When Li9Fe5O14 (P-1) (double counting: fixed, kelvin: 600) is calculated with PBEsol+DMFT at 600 K with a fixed double counting, the magnetic-ion share of the DMFT DOS at the gap edge where that share is smaller (0 if gapless or if a wide band sets the gap) is 0.0 %.

We ran derived from G₀W₀@HSE06 on LaFeH7 (R3m) (start: HSE06) and found that its lowering of the HSE06 energy gap E_g by one-shot GW is 0.03 eV.

We ran HSE06 hybrid DFT on Li5CuSe3 (Imm2) and found that its calculated minimum direct band gap is 3.17 eV, its D_calc is 3.58 g/cc and its E_hull (compound itself excluded from the hull) is 3 meV per atom.

We ran r2SCAN meta-GGA on Li2AuAs (P63/mmc) and found that its total magnetic moment per atom is 0.00 μB/atom.

When FeSbO2F4 (Cc) is calculated with r2SCAN+U, the average volume per atom is 17.6 Å^3/atom.

We ran r2SCAN meta-GGA on K2Cd2Te3 (Imm2) and found that its D_calc is 4.70 g/cc and its E_coh is 2.38 eV per atom.

We ran r2SCAN meta-GGA on CsTlAlF5 (P-6m2) and found that its D_calc is 4.99 g/cc, its E_hull (compound itself excluded from the hull) is 41 meV per atom and its E_coh is 4.53 eV per atom.

We ran DD-r2SCANH with spin-orbit coupling on K2PdBr2F2 (Pmm2) and found that its calculated band-gap energy is 4.02 eV.

We ran r2SCAN+U on Cs3Co2F10 (Pm) and found that its D_calc is 3.39 g/cc and its E_hull (compound itself excluded from the hull) is 85 meV per atom.

We ran r2SCAN meta-GGA on GdNbVN4 (Cmc21) and found that its maximum on-site magnetic moment is 6.86 Bohr magnetons, its spontaneous magnetization is 0.00 T and its FM stabilisation energy against the most favourable competing order is -74 meV per magnetic atom.

We ran r2SCAN meta-GGA on Ti2AlB2 (P-6m2) and found that its shear modulus G is 147 GPa and its Young's modulus E is 341 GPa.

When KBSe3 (Cc) (no spin) is calculated with r2SCAN+rVV10, the bulk modulus K is 22 GPa.

When CuTeSeBr (P212121) is calculated with HSE06 hybrid DFT, the calculated band-gap energy is 1.57 eV.

When KCr5Se8 (P2/m) (transition: Curie) is calculated with PBE force theorem, the Weiss constant θ from force-theorem J_ij is 186 K, the energy width of the spin-wave dispersion within the force-theorem approach is 68 meV and the spin-wave stiffness constant (magnetic force theorem) is 42 meV Å².

When Pb2FeNbO6 (Amm2) is calculated with r2SCAN+U, the enthalpy of formation is -2.05 eV per atom.

When Rh4PbBiSb2 (Pm) (without spin polarization) is calculated with r2SCAN meta-GGA, the enthalpy of formation is -0.37 eV per atom.

When CsCdAuS2 (Cmme) is calculated with r2SCAN+rVV10, the D_calc is 6.09 g/cc, the E_hull (compound itself excluded from the hull) is -28 meV per atom and the E_coh is 3.29 eV per atom.

We ran r2SCAN meta-GGA on KLiMgTe2 (P3m1) and found that its total magnetic moment per atom is 0.00 μB/atom.

When HfTa3C4 (Pm-3m) is calculated with r2SCAN meta-GGA, the bulk modulus K is 316 GPa.

We ran r2SCAN+rVV10 on CsPbIBr2 (P4/mmm) and found that its total magnetic moment per atom is 0.00 μB/atom.

When Sr2FeReO6 (I4/m) is calculated with r2SCAN meta-GGA, the enthalpy of formation is -2.43 eV per atom.

When Tl2MnCrCl6 (I4/mmm) is calculated with r2SCAN+rVV10, the total magnetic moment per atom is 0.00 μB/atom.

When Ba2CoNbO6 (Fm-3m) is calculated with PBEsol, at 300 K with vibrations, the mean atomic volume at T = 300 K from the PBEsol functional with lattice vibrations is 12.42 Å^3/atom.

We ran an optimally tuned hybrid (PBE-based) on KMgBi (P4/nmm) and found that its optimally tuned α_SR is 34.9 % and its Wannier spread Ω of the orbital used for tuning is 3.85 Å².

When WB3P5 (P63mc) (compare: mixture) is calculated with DFT (PBEsol), the volume calculated with the PBEsol functional is 12.99 Å^3/atom and the PBEsol formation energy is -0.419 eV per atom.

We ran DFT (PBE) on full-Heusler Co2MnSn and found that its average volume per atom is 13.4 Å^3/atom. Experiment gives it a volume of 13.57 Å³/atom (diffraction).

When Tl3BSe3 (P21/m) is calculated with HSE06 hybrid DFT, the calculated band-gap energy is 1.50 eV.

We ran DFT (PBE) on Be4Ni2N3 (P-3m1) and found that its D_calc is 4.41 g/cc, its E_hull (compound itself excluded from the hull) is 180 meV per atom, its E_coh is 5.08 eV per atom and its electronic density of states at the Fermi level N(E_F) is 0.19 per eV per atom.

When LaPa2Zn9 (R-3m) is calculated with r2SCAN meta-GGA, the average volume per atom is 18.1 Å^3/atom.

We ran HSE06 hybrid DFT on HfI3 (P-62m) and found that its total magnetic moment per atom is 0.00 μB/atom.

We ran r2SCAN meta-GGA on BiSBr (Pnma) and found that its electronic part of the relative permittivity at the r²SCAN level is 6.92.

When LiCuPd2Cl6 (P-1) is calculated with HSE06 hybrid DFT, the calculated minimum direct band gap is 1.87 eV.